Simulation summary

According to PET-MAD-S 1.6 (machine-learned potential), ordered Ta0.4Nb0.6N (Amm2) has a bulk elastic modulus of 268 GPa.
At the r2SCAN level, an Al(Mg) center in SrMg2Sb2 (P-3m1) (1/12 substitution) shows an a-axis length of 4.730 Å, a lattice parameter c of 7.810 Å, an average distance from the impurity site to the 4 nearest atoms of 2.793 Å and a per-atom volume change ΔV/V_0 of -0.506 %.
At the LDA level, ordered AlAs0.75Sb0.25 (Pmm2) shows an average electron effective mass of 0.19 mₑ.
At the MACE-MPA-0 (machine-learned potential) level, chalcopyrite CuInSe2 shows a cell volume per atom of 25.4 A^3/atom. When it is measured, the volume is 24.29 Å³/atom (diffraction).
According to optB88-vdW, MnP-type ZrTe (remark: doubtful: it includes the strain energy of another functional's geometry) has a formation enthalpy of -0.86 eV atom⁻¹.
At the PBE level, a Ga(Li) center (site 2 of 2) in Li4BaNaSi2 (Pmm2) (12.5% Ga substitution) shows a D(E) averaged from about 0.4 eV below to about 0.4 eV above E_F of 0.213 states/eV per atom.
At the MACE-MPA-0 (machine-learned potential) level, a Ge(Al) center in Ga2AlN3 (Cmc21) (1/4 substitution) shows a ΔE_sub of 2.97 eV.
At the HSE06@PBE level, La2O2Se(11-20) (P-3m1) (d_slab = 6.1 Å) shows a calculated E_gap of 3.05 eV.
At the PBE+D3(BJ) level, a Va(Se) (q = 0) center in 2H-MoSe2 (P63/mmc) (24 atoms per supercell) shows a mean radial shift ⟨Δr⟩ of the defect's first neighbours (negative if inward) of -0.046 Å and a maximum atomic displacement in the host lattice of 0.056 Å.
At the PBE level, a Mn(i) (q = 0) center in Mn (Fm-3m) (27 atoms per supercell) shows a D(E) averaged from about 0.4 eV below to about 0.4 eV above E_F of 1.237 states/eV per atom, a degree of spin polarisation around E_F of 4.86 %, a net μ_spin per cell of 2.338 μB and a maximum spin magnetic moment on a single atom of 1.913 μB.
According to PET-OMAD-S (machine-learned potential), In3GaPSb2As (Pmm2) has a polycrystalline longitudinal sound velocity of 3.846 km/s, a polycrystalline transverse sound velocity of 2.058 km/s and a Debye temperature (elastic) of 222.6 K.
According to PBE, MgCdZn2S4 (P3m1) has a directional harmonic mean hole mass ⟨1/m_h*⟩⁻¹ of 0.533 mₑ, an isotropic shear modulus μ (Hill approximation) of 23.58 GPa, a Hill Young's modulus E_H of 62.64 GPa, a C11 of 92.53 GPa and a C12 of 46.55 GPa.
At the PBE+D3(BJ) level, Sb substituting for Ti in TiSnS2Se2 (P3m1) (1 in 4) shows a ΔE_sub of 2.97 eV.
According to HSE06@PBE, Sr2Cl2BrI(11-20) (R3m) (d_slab = 7.2 Å) has an E_vac − E_CBM of 1.83 eV.
At the r2SCAN level, ScNiSi (Pnma) shows a D(E) averaged from about 0.4 eV below to about 0.4 eV above E_F of 0.451 states/eV per atom.
At the r2SCAN level, SiCO4 (C2221) shows a directional harmonic mean hole mass ⟨1/m_h*⟩⁻¹ of 1.984 mₑ.
At the PBEsol level, a Va(Zn) (q = 0) center (site 5 of 5) in ordered Mg0.375Zn0.625S (Pm) (32 atoms per supercell, pure elements as reference) shows a ΔE_f of 4.30 eV.
According to r2SCAN, Mg2Cd2HgSSe4 (Pm) has a directional harmonic mean hole mass ⟨1/m_h*⟩⁻¹ of 0.310 mₑ.
According to B3LYP, a Va(O) (q = 0) center (next to 1 Ti) in Hf2ZrTiO8 (Pm) (24 atoms per supercell) has a calculated largest gap near E_F of 3.020 eV and a calculated HOMO-LUMO gap of 1.790 eV.
According to PBE, Fe6AlAsN2(100) (I-42m) (d_slab = 7.8 Å) has a surface energy per unit area of 1.72 J/m2.
At the PBE level, a F(i) (q = 0) center in Li6ZnCl8 (Fm-3m) (30 atoms per supercell, pure elements as reference) shows a ΔE_f of -0.28 eV.
At the rigid-ion Morse (force field) level, ordered Sn0.5Ge0.5O2 (F222) shows a mixing energy relative to SnO2 and GeO2 in the I41/amd structure of 41.02 meV/atom.
At the PBEsol level, a 2D form of NbSn2Se6 shows an a-axis length of 3.659 Å, a unit cell dimension b of 10.23 Å, an average nearest-neighbour interatomic distance of 2.628 Å, a distance between the outermost atomic planes of 3.250 Å and an average bond length from Nb to its 6 closest atoms of 2.600 Å.
At the r2SCAN level, a Ge(i) (q = 0) center in ordered Si0.5Ge0.5 (P1) (48 atoms per supercell) shows a maximum atomic displacement in the host lattice of 0.171 Å.
According to PBEsol, Nb4As3P (Cm) has a cell volume per atom of 16.7 A^3/atom.
At the PBE+D4 level, SbPO4 (P21/m) shows an average electron effective mass of 1.15 mₑ.
According to PBEsol, alpha-quartz SiO2 has a cell volume per atom of 12.8 A^3/atom. Experimentally, it has a volume of 12.56 Å³/atom (diffraction).
At the r2SCAN level, a 2D form of ordered MoS1.5Se0.5 (P2/m) (2-layer stack) shows a directional harmonic mean hole mass ⟨1/m_h*⟩⁻¹ of 1.218 mₑ.
At the HSE06@PBE level, LuF3(10-10) (P-3m1) (d_slab = 6.7 Å) shows a calculated E_gap of 9.54 eV.
According to PBEsol, RuCoPtNi (P4mm) has a D(E) averaged from about 0.2 eV below to about 0.2 eV above E_F of 1.242 states/eV per atom, an average Fermi velocity of 2.880 10⁵ m/s, a degree of spin polarisation around E_F of -26.33 % and a maximum spin magnetic moment on a single atom of 1.062 μB.
According to PBE, ordered Sn0.5Si0.5O2(110) (I41/amd) (d_slab = 9.3 Å) has an average nearest-neighbour interatomic distance of 1.735 Å, a separation of the film's two opposite outermost atomic planes of 8.950 Å and a shortest interatomic distance of 1.643 Å.
According to PBE, an Ag(Sr) center in SrCdF4 (R-3m) (1/4 substitution) has a net μ_spin per cell of 1 μB and a maximum spin magnetic moment on a single atom of 0.557 μB.